First-principles data

Crystal, Symmetry, System, Functional, Theoretical band gap [eV], lab value
tetragonal Ti2PtAl, #139, -, LDA, 0.00, -
Li3Sb, Fm-3m, -1.6% uniaxial strain along [110], PW91, 0.70, "unstrained Li3Sb (β, Fm-3m): band gap 1.25 eV"
B1 CsF, -, P = 2 GPa, HSE06@PBE, 7.62, CsF (Fm-3m) at ambient pressure: band gap 9.9 eV
fcc Ca, Fm-3m, +1% biaxial strain in the (111) plane, PBE, 0.00, "unstrained Ca (fcc, Fm-3m): band gap 0 eV (a metal, no gap)"
tetragonal NaAlSi, #129, -, PBE, 0.00, "band gap 0 eV (a metal, no gap)"
rhombohedral NaN3, -, -1.6% (0001) biaxial strain, HSE06@PBE, 5.21, -
rhombohedral B2AsSb, #160, "ε = +3% along [0001], all other strain components zero", LDA, 0.64, -
tetragonal RuCuTi2, #123, lattice fixed to that of RuCuAl2, WC, 0.00, -
cubic ZnSe, -, "+2.4% biaxial strain parallel to (001), zero out-of-plane strain", PBEsol, 0.99, unstrained ZnSe (F-43m): band gap 2.7 eV (bulk)
trigonal ordered Sc0.5In0.5N, #156, -, HSE06, 2.52, -
L12 Ag3Mg, #221, -, r2SCAN+D3(BJ), 0.00, -
NaCl-type SrTe, -, +1.2% (110) biaxial strain, PBE0@PBE, 3.06, unstrained SrTe (Fm-3m): smallest direct gap 3.6 eV (optical spectroscopy)